Simulation summary

Crystal, Symmetry, Case, Method, Remark, Result, lab value
HfZrO4, Pc, "Si on Hf's site next to a vacancy of Hf, an ordered alloy", r²SCAN, the host may rearrange around Si_Hf–v_Hf(0); v_Hf(0) can rearrange into a lower defect; the host may rearrange around v_Hf(0); v_Hf can rearrange into a lower defect, binding energy (positive if they attract) (Si_Hf(0) + v_Hf(0) → Si_Hf–v_Hf(0)) 1.31 eV, -
c-silicon, -, P-P pair (P(Si)–P(Si)), HSE, -, binding energy (positive if they attract) (P_Si(+1) + P_Si(+1) → P_Si–P_Si(+2)) -0.90 eV; binding energy (positive if they attract) (P_Si(+1) + P_Si(+1) + e⁻ → P_Si–P_Si(+1)) -0.18 eV; binding energy (positive if they attract) (P_Si(+1) + P_Si(+1) + 2 e⁻ → P_Si–P_Si(0)) 0.30 eV, -
GaSe, P-6m2, "(0001) surface, ending in Se over Ga, from the bulk band edges", r2SCAN+rVV10, -, ionization potential 5.3 eV, GaSe (P-6m2): ionisation energy = 5.4 eV (ultraviolet photoemission in ultrahigh vacuum)
La₃NiSi₃(011) surface, Imm2, "top layer La, then La, Si and Ni and, on the other side, top layer La, then Si and Si", r²SCAN, -, mean surface energy 1.29 J/m²; mean tensile surface stress averaged over directions 0.8 N/m, -